{"compound": "LiSn2As2", "space_group": "R-3m", "method": "r2SCAN meta-GGA", "lattice parameter along the a axis [angstrom]": 4.002, "unit-cell parameter c [angstrom]": 25.710}
{"compound": "orthorhombic yttrium orthoferrite", "lab value": "a = 5.594, b = 7.612, c = 5.281 Å (orthorhombic perovskite, powder, 300 K, Pnma setting, XRD Rietveld refinement, on the paper's own axes)", "method": "HSE06 hybrid DFT", "lattice parameter along the a axis [angstrom]": 5.582, "lattice parameter b [angstrom]": 7.609, "unit-cell parameter c [angstrom]": 5.273}
{"compound": "chalcopyrite lithium indium telluride", "lab value": "a = 6.398, c = 12.46 Å", "method": "RPBE", "lattice parameter along the a axis [angstrom]": 6.642, "unit-cell parameter c [angstrom]": 12.970}
{"compound": "NdGaO3", "space_group": "Pnma", "lab value": "a = 5.495, b = 7.687, c = 5.418 Å (diffraction, on the paper's own axes)", "method": "optB88-vdW", "lattice parameter along the a axis [angstrom]": 5.590, "lattice parameter b [angstrom]": 7.777, "unit-cell parameter c [angstrom]": 5.461}
{"compound": "Ba1 Gd2 O5 Zn1", "space_group": "Pnma", "lab value": "a = 12.497, b = 5.776, c = 7.16 Å (diffraction, on the paper's own axes)", "method": "BLYP", "lattice parameter along the a axis [angstrom]": 12.709, "lattice parameter b [angstrom]": 5.874, "unit-cell parameter c [angstrom]": 7.323}
{"compound": "K2CuNbS4", "space_group": "Fddd", "lab value": "a = 5.585, b = 13.132, c = 23.126 Å (diffraction, on the paper's own axes)", "method": "AM05", "lattice parameter along the a axis [angstrom]": 5.509, "lattice parameter b [angstrom]": 13.274, "unit-cell parameter c [angstrom]": 23.410}
{"compound": "Ir1 Sn2", "space_group": "Fm3̄m", "lab value": "a = 6.34 Å (cF12)", "method": "LAK", "lattice parameter along the a axis [angstrom]": 6.447}
{"compound": "Cs5 P5 Se12", "space_group": "P4̄", "lab value": "a = 13.968, c = 7.546 Å (292 K, diffraction)", "method": "r2SCAN meta-GGA", "lattice parameter along the a axis [angstrom]": 14.172, "unit-cell parameter c [angstrom]": 7.631}
{"compound": "Er1 Pd1 Sb1", "space_group": "F4̄3m", "lab value": "a = 6.472 Å (single crystal, single-crystal X-ray diffraction)", "method": "rVV10", "lattice parameter along the a axis [angstrom]": 6.615}
{"compound": "tantalum pentachloride (TaCl₅)", "space_group": "C2/m", "method": "B3LYP", "remark": "it relaxed far from the starting structure", "lattice parameter along the a axis [angstrom]": 29.417, "lattice parameter b [angstrom]": 26.179, "unit-cell parameter c [angstrom]": 9.682, "β angle [deg]": 90.42}
{"compound": "calcium tantalum oxynitride (CaTaO₂N)", "space_group": "Pmc2₁", "method": "r²SCAN0", "lattice parameter along the a axis [angstrom]": 7.756, "lattice parameter b [angstrom]": 5.543, "unit-cell parameter c [angstrom]": 5.643}
{"compound": "B3 Ba5 F1 O9", "space_group": "Pnma", "lab value": "a = 7.608, b = 14.83, c = 10.287 Å (293 K, diffraction, on the paper's own axes)", "method": "HSE06 hybrid DFT", "lattice parameter along the a axis [angstrom]": 7.675, "lattice parameter b [angstrom]": 14.907, "unit-cell parameter c [angstrom]": 10.274}